optB86b-vdW predicts that Ce2O3 (P-3m1) has a magnetic moment of 0.40 μB/atom. DFT-r2SCAN gives marcasite-type OsP2 a formation energy per atom of -0.60 eV/atom. Measurements on it find a formation enthalpy of -33 kcal/mol (298 K). r²SCAN+rVV10 predicts that rock-salt RbBr (remark: without LO-TO splitting) has a maximum zone-center phonon frequency (no LO-TO splitting) of 96 1/cm. Experimentally, RbBr (Fm-3m) has a highest zone-centre phonon of 88 cm⁻¹ (film, far-infrared transmission). vdW-DF-cx gives orthorhombic Ruddlesden–Popper La4Ni3O10 (Cmce) a magnetic moment of 0.00 μB/atom. DFT-HSE06 gives Ti2CS (P63/mmc) an elastic modulus C33 of 400 GPa, an elastic modulus C44 of 175 GPa and an elastic modulus C66 of 127 GPa. BLYP gives CaCl2-type CaBr2 an average volume per atom of 36.1 Å³ per atom. In the lab, CaBr2 (Pnnm) shows a volume of 32.74 Å³/atom (diffraction). RPBE gives half-Heusler TiCoSb an incompressibility of 132 GPa. PBE+D3 gives C15 ZrMo2 an average volume per atom of 17.8 Å³ per atom. In experiments on it, the volume is 18.36 Å³/atom (diffraction).